| Formula | Space group | System | experimental value | Theory | Remark | Volume [Å3/atom] |
|---|---|---|---|---|---|---|
| Lu<sub>2</sub>NS | P6<sub>3</sub>/mmc | - | - | PET-OMat-S (machine-learned potential) | - | 16.5 |
| stannite Cu<sub>2</sub>GeHgTe<sub>4</sub> | I-42m | - | - | mBEEF | - | 28.2 |
| ordered In<sub>2.5</sub>Ga<sub>0.5</sub>S<sub>4</sub> | I-4 | +1% uniaxial deformation along [110] | - | DFT-r2SCAN | - | 23.5 |
| SrHg2Sn2 | I4/mmm | - | - | PET-OMAD-S (machine-learned potential) | - | 27.6 |
| sodium silver chloride (Na<sub>2</sub>AgCl<sub>3</sub>) | Immm | under biaxial strain of +1% in the (001) plane | - | PBEsol+D3(BJ) | - | 20.4 |
| ordered In<sub>0.8</sub>Ga<sub>0.2</sub>Sb | Imm2 | - | - | r2SCAN+SOC | - | 33.9 |
| Rh<sub>4</sub>Ni intermetallic | I4/m | at p = 10 GPa | - | HSE03 | - | 12.6 |
| AsB<sub>2</sub>P | I-42d | - | - | r2SCAN+D3(BJ) | - | 12.5 |
| Ni<sub>3</sub>Ag<sub>3</sub>Sn<sub>2</sub> intermetallic | P-6m2 | - | - | DFT-HSE06 | - | 15.7 |
| Si3As4 | P-43m | - | - | PET-OMAD-S (machine-learned potential) | - | 21.1 |
| BaCu<sub>2</sub>GeSe<sub>4</sub> | I222 | - | - | OFR2 | - | 25.0 |
| ordered PbS<sub>0.25</sub>Se<sub>0.75</sub> | R-3m | - | - | PET-OMat-S (machine-learned potential) | - | 29.3 |
| Hf<sub>3</sub>Nb<sub>5</sub>Ru<sub>4</sub> intermetallic | I4/mmm | -1% uniaxial deformation along [001] | - | r2SCAN+D3(BJ)-ATM+SOC | - | 17.1 |
| ruthenium germanide (Ru<sub>2</sub>Ge<sub>3</sub>) | P-4c2 | at p = 12 GPa | Ru2Ge3 (P-4c2) at ambient pressure: volume 14.76 Å³/atom (diffraction) | PET-MAD-S 1.6 (machine-learned potential) | - | 14.3 |
| SnGe5Si2 | I-4 | - | - | DFT-r2SCAN | - | 23.3 |
| ordered Hg<sub>0.5</sub>Zn<sub>0.5</sub>Se | Pmc2<sub>1</sub> | - | - | DFT-r2SCAN | - | 25.9 |
| P<sub>2</sub>SSe<sub>2</sub> | R-3m | - | - | r2SCAN+D3(BJ) | - | 19.7 |
| chromium iron selenide (CrFeSe<sub>2</sub>) | P-4m2 | - | - | rVV10 | not the ground state | 19.4 |
| ordered PtS<sub>0.5</sub>Se<sub>0.5</sub> | P-4m2 | -2% uniaxial deformation along [110] | - | DFT-PBEsol | - | 19.6 |
| CoInSi | P21/m | +3% biaxial strain in the (010) plane | - | PET-OMat-S (machine-learned potential) | - | 16.3 |
| copper nickel iodide (Cu<sub>2</sub>NiI<sub>4</sub>) | I-42m | - | - | DFT-r2SCAN | - | 29.9 |
| AgAl4 | R-3m | - | - | DFT-HSE06 | - | 16.5 |
| half-Heusler GaPtTa | - | - | - | MS2 | - | 17.9 |
| ordered Mg<sub>0.25</sub>Hg<sub>0.25</sub>Zn<sub>0.5</sub>Te | P-4m2 | - | - | PBEsol+D3 | - | 29.6 |
| NiAs-type niobium monosulfide | - | under biaxial strain of +3% in the (10-10) plane | unstrained NbS (P63/mmc): volume 15.42 Å³/atom (diffraction) | DFT-PBEsol | - | 15.6 |
| ThOHI | R-3m | - | - | r2SCAN+D3(BJ) | - | 19.8 |
| TaMoS4 | P1 | - | - | rVV10 | - | 19.1 |
| TaVGa<sub>2</sub> intermetallic | Pm | - | - | DFT-PBEsol | - | 15.1 |
| scandium tungsten carbide (Sc<sub>2</sub>WC<sub>2</sub>) | C2/c | - | - | MACE-MPA-0 (machine-learned potential) | - | 13.7 |
| Mo<sub>3</sub>Co<sub>3</sub>Al<sub>2</sub> intermetallic | R32 | at p = 12 GPa | - | DFT-r2SCAN | - | 12.6 |
| AlB<sub>2</sub>P<sub>3</sub> | P3m1 | at p = 5 GPa | - | DFT-PBEsol | - | 13.6 |
| ZrRhPdAg intermetallic | Pmmm | - | - | DFT-PBEsol | - | 15.9 |